## C40 CrSi<sub>2</sub> [P6<sub>2</sub>22]
HSE06 results
V/N: 11.4 Å³ per atom
experiment: volume 12.02 Å³/atom (diffraction)

## CaHOF [R3m], +1.6% biaxial strain in the (0001) plane, other dimensions held
r²SCAN results
total (electronic + ionic) dielectric constant: 5.3

## ScCoH<sub>6</sub> [R-3m]
PBEsol results
remark: without LO-TO splitting
top zone-centre optical mode: 2004 1/cm

## LiFeO6Cl [P312]
PBE0 results
remark: without LO-TO splitting
top zone-centre optical mode: 848 1/cm

## Y<sub>2</sub>AgGe [Amm2]
HSE03 results
calculated band gap: 0.00 eV

## Sc<sub>2</sub>NbSi<sub>2</sub> [P4/mbm]
r²SCAN results
ρ: 4.422 g/cc
mean NN distance: 2.609 Å
unit-cell edge length a: 6.893 Å
lattice constant c: 3.778 Å
mean distance d<sub>avg</sub> of the 6 nearest atoms from the Sc site: 2.788 Å

## Sb<sub>2</sub>CrO<sub>2</sub>S<sub>3</sub> [I4/mmm]
HSE06 results
net spin moment: 0.29 Bohr magnetons per atom

## Ta<sub>2</sub>PtAl<sub>3</sub> [P6<sub>3</sub>/mmc]
HSE06 results
lowest optical-branch frequency at the BZ center (negative for an imaginary mode): 84.40 1/cm

## Rh5Pt [P4/mmm]
HSE06 results
remark: without LO-TO splitting
top zone-centre optical mode: 230 1/cm

## ScGaN<sub>2</sub> [R-3m], +1.6% uniaxial strain along [11-20]
optB86b-vdW results
V/N: 10.5 Å³ per atom

## Ba2ScTaO6 [I4/mmm], on the lattice of Ba2YTaO6
r²SCAN results
calculated direct band gap: 3.423 eV
experiment: unstrained Ba2ScTaO6 (Fm-3m): band gap 4.66 eV (powder, diffuse reflectance)

## hexagonal Gd2O3 [P-3m1], +1.12% shear strain between [1-100] and [0001]
r²SCAN results
net spin moment: 2.80 Bohr magnetons per atom